{"compound": "LuFe3B2", "space_group": "P6/mmm, No. 191", "method": "DFT-r2SCAN", "V/N [Å^3/atom]": 11.1}
{"compound": "Ba2BeP2", "space_group": "Ibam", "method": "DFT-PBE", "V/N [Å^3/atom]": 26.9}
{"compound": "SbF3", "space_group": "P4/mbm, No. 127", "method": "r2SCAN+D4", "V/N [Å^3/atom]": 21.5, "expt.": "SbF3 (Ama2): volume = 16.76 Å³/atom (diffraction)"}
{"compound": "BeSiO3", "space_group": "I-42d", "method": "DFT-r2SCAN", "V/N [Å^3/atom]": 10.2}
{"compound": "NiRuOF7", "space_group": "C2/m, No. 12", "method": "r2SCAN+U", "V/N [Å^3/atom]": 13.8}
{"compound": "VHTe2", "space_group": "P63/mmc", "method": "r2SCAN+rVV10", "V/N [Å^3/atom]": 19.1}
{"compound": "TlFeF4", "space_group": "P21/c, No. 14", "method": "DFT-PBE", "V/N [Å^3/atom]": 16.4}
{"compound": "ThIrPd", "space_group": "I4/mmm", "method": "DFT-r2SCAN", "V/N [Å^3/atom]": 20.2}
{"compound": "Tl3Cu2Br5", "space_group": "R32", "method": "r2SCAN+rVV10", "V/N [Å^3/atom]": 27.9}
{"compound": "LiAgBa2O4", "space_group": "P4/mmm, No. 123", "method": "r2SCAN+rVV10", "V/N [Å^3/atom]": 15.8}
{"compound": "Lu4O4TeSe", "space_group": "P-3m1, No. 164", "method": "rev-vdW-DF2", "V/N [Å^3/atom]": 17.1}
{"compound": "Li5CoN2", "space_group": "Pmmm, No. 47", "method": "DFT-r2SCAN", "V/N [Å^3/atom]": 10.6}
{"compound": "MnP-type PdSn", "system": "spin-restricted", "method": "DFT-r2SCAN", "V/N [Å^3/atom]": 19.5, "expt.": "PdSn (Pnma): volume = 18.74 Å³/atom (diffraction)"}
{"compound": "Fe8NiRh", "space_group": "P1, No. 1", "method": "DFT-r2SCAN", "V/N [Å^3/atom]": 12.0}
{"compound": "NaBeP", "space_group": "P-6m2", "method": "HSEsol", "V/N [Å^3/atom]": 17.1}
{"compound": "Mg2Ag5Ga3", "space_group": "R-3m, No. 166", "method": "DFT-PBE", "V/N [Å^3/atom]": 18.4}
{"compound": "SrFeNiAs2", "space_group": "I-4m2, No. 119", "method": "DFT-r2SCAN", "V/N [Å^3/atom]": 19.0}
{"compound": "HfMoSn4", "space_group": "P4/nbm, No. 125", "method": "DFT-r2SCAN", "V/N [Å^3/atom]": 22.5}
{"compound": "LiMgPdH6", "space_group": "F-43m, No. 216", "method": "DFT-PBE", "V/N [Å^3/atom]": 8.0}
{"compound": "Sn", "space_group": "Pmma, No. 51", "system": "spin-restricted", "method": "DFT-r2SCAN", "V/N [Å^3/atom]": 39.2, "expt.": "Sn (I41/amd): volume = 27.05 Å³/atom (diffraction)"}
{"compound": "B1 YP", "method": "DFT-r2SCAN", "V/N [Å^3/atom]": 22.9, "expt.": "volume = 22.69 Å³/atom (diffraction)"}
{"compound": "La4NiPbSb3", "space_group": "Immm, No. 71", "method": "DFT-r2SCAN", "V/N [Å^3/atom]": 32.0}
{"compound": "MnCo2Pt", "space_group": "P4/mmm, No. 123", "method": "DFT-r2SCAN", "V/N [Å^3/atom]": 13.1}
{"compound": "Rb2SrS2", "space_group": "Ibam, No. 72", "method": "DFT-r2SCAN", "V/N [Å^3/atom]": 38.1}